| Formula | Symmetry | System | Functional | Remark | Highest Γ-point phonon frequency [cm-1] | experimental value |
|---|---|---|---|---|---|---|
| Rb₂WI₆ | #225 | - | PET-OMat-S (machine-learned potential) | without LO-TO splitting | 153 | - |
| TiN | Fm-3m | on the lattice of ZrN | DFT-LDA | without LO-TO splitting | 276 | - |
| ordered W₀.₅Mo₀.₅STe | #187 | - | rev-vdW-DF2 | without LO-TO splitting | 400 | - |
| ordered Cs₀.₅Li₀.₅TaO₃ | #225 | - | MACE-MPA-0 (machine-learned potential) | without LO-TO splitting | 838 | - |
| ordered GaP₀.₅Sb₀.₅ | #160 | lattice parameters set to In₂PSb values | PET-MAD-S 1.6 (machine-learned potential) | without LO-TO splitting | 270 | - |
| hcp zinc | #194 | +2% [0001] uniaxial strain | PET-OMat-S (machine-learned potential) | doubtful: it relaxed to a cell whose proportions differ from the given one's by over 8%; without LO-TO splitting | 158 | unstrained Zn (hcp, P63/mmc): highest zone-centre phonon 4.57 THz (80 K, Γ3+ mode) |
| SrAl₂SnO₆ | #123 | - | rigid-ion Morse (force field) | without LO-TO splitting | 849 | - |
| Pb₂AlBiO₆ | #123 | - | DFT-LDA | without LO-TO splitting | 787 | - |
| rock-salt PbSe | Fm-3m | - | r²SCAN | without LO-TO splitting | 32 | zone-centre TO phonon 44 cm⁻¹ (300 K) |
| B₄Ge | #166 | - | PET-OMat-S (machine-learned potential) | without LO-TO splitting | 884 | - |
| wurtzite CdS | P63mc | +6.75% shear strain between [11-20] and [0001] | PBE+D3(BJ) | without LO-TO splitting | 291 | CdS (F-43m): highest zone-centre phonon 246 cm⁻¹ (film, 4.1 nm, 100 K, in situ resonant Raman) |
| chalcopyrite AGSe | #122 | - | r²SCAN | without LO-TO splitting | 246 | highest zone-centre phonon 254.8 cm⁻¹ (Raman scattering) |
| zirconium monochloride | - | 2D sheet, +1.6% in-plane biaxial strain | PET-OMAD-S (machine-learned potential) | without LO-TO splitting | 297 | - |
| ordered LiGa₀.₅Al₀.₅Ge | #160 | shear strain of +1.8% between the [11-20] and [0001] directions | GGA-PBE | without LO-TO splitting | 360 | - |
| SnMoS₄ | #187 | - | PET-OMat-S+D3(BJ) (machine-learned potential) | without LO-TO splitting | 412 | - |
| BiSbTe3 | R3m | -2.25% biaxial strain in the (0001) plane, other dimensions held | PBE+D3(BJ) | without LO-TO splitting | 166 | unstrained BiSbTe3 (alloy, R-3m): highest zone-centre phonon 155.5 cm⁻¹ (Raman) |